{"compound": "Co", "space_group": "#225", "observed": "volume 11.17 Å³/atom (diffraction)", "method": "DFT-LDA", "V/N [A^3/atom]": 10.1}
{"compound": "YBaCuFeO5", "space_group": "P4mm", "system": "-1% biaxial strain in the (001) plane", "method": "PET-OMat-S (machine-learned potential)", "V/N [A^3/atom]": 13.4}
{"compound": "Li₂NaGa₂", "space_group": "#139", "method": "RPBE", "V/N [A^3/atom]": 22.8}
{"compound": "Li3Al2As2", "space_group": "C2/m", "method": "GGA-PBEsol", "V/N [A^3/atom]": 20.1}
{"compound": "rock-salt NbC", "observed": "volume 11.16 Å³/atom (diffraction)", "method": "vdW-DF-cx", "V/N [A^3/atom]": 11.3}
{"compound": "Ta₂WN₃", "space_group": "#174", "method": "GGA-PBE", "V/N [A^3/atom]": 11.4}
{"compound": "WGe2", "space_group": "I4/mmm", "system": "at 3 GPa", "method": "GGA-PBE", "V/N [A^3/atom]": 15.4}
{"compound": "TiZr2Al", "space_group": "R-3m", "system": "+0.8% uniaxial strain along [11-20]", "method": "GGA-PBE", "V/N [A^3/atom]": 19.9}
{"compound": "La2MgIn9", "space_group": "P-3m1", "system": "+1.5% biaxial strain in the (0001) plane", "method": "PET-OMat-S (machine-learned potential)", "V/N [A^3/atom]": 27.4}
{"compound": "Ca₂Zn₃O₅", "space_group": "#71", "system": "P = 16 GPa", "method": "rigid-ion Morse (force field)", "V/N [A^3/atom]": 10.4}
{"compound": "Ba2LaRu3O9", "space_group": "P-3m1", "method": "DFT-LDA", "V/N [A^3/atom]": 12.2}
{"compound": "Sr2NbSnO6", "space_group": "P4/mmm", "method": "GGA-PBE", "V/N [A^3/atom]": 13.9}
{"compound": "TiMo₃", "space_group": "#65", "method": "GGA-PBE", "V/N [A^3/atom]": 15.9}
{"compound": "MgSn₅O₆", "space_group": "#8", "method": "SevenNet-l3i5+D3(BJ) (machine-learned potential)", "V/N [A^3/atom]": 17.5}
{"compound": "Cd₃SnS₂Se₂", "space_group": "#156", "method": "PBEsol+U", "V/N [A^3/atom]": 28.2}
{"compound": "Y2Sc2GaN5", "space_group": "R3m", "method": "SevenNet-l3i5 (machine-learned potential)", "V/N [A^3/atom]": 12.5}
{"compound": "AgCu₂Al", "space_group": "#216", "system": "P = 3 GPa", "method": "PET-OMAD-S (machine-learned potential)", "V/N [A^3/atom]": 13.2}
{"compound": "CuPt-ordered GaP₀.₅As₀.₅", "system": "under uniaxial strain of -2% in the [11-20] direction", "method": "GGA-PBE", "V/N [A^3/atom]": 22.0}
{"compound": "Ag₅In₃Sn₄", "space_group": "#25", "method": "GGA-PBE", "V/N [A^3/atom]": 23.2}
{"compound": "ordered Cd₀.₂Hg₀.₈Se", "space_group": "#160", "method": "PET-MAD-S 1.6+D3(BJ) (machine-learned potential)", "V/N [A^3/atom]": 29.1}
{"compound": "NbVN2", "space_group": "P-6", "method": "GGA-PBEsol", "V/N [A^3/atom]": 9.5}
{"compound": "ordered Sn₀.₁₂₅Si₀.₈₇₅", "space_group": "#11", "method": "MACE-MPA-0 (machine-learned potential)", "V/N [A^3/atom]": 22.0}
{"compound": "AlTaO₄", "space_group": "#109", "system": "-1.5% (001) biaxial strain", "observed": "unstrained AlTaO4 (C2/m): volume 11.73 Å³/atom (diffraction)", "method": "GGA-PBE", "V/N [A^3/atom]": 10.4}
{"compound": "Cs₂Pt", "space_group": "#194", "method": "GGA-PBE", "V/N [A^3/atom]": 40.7}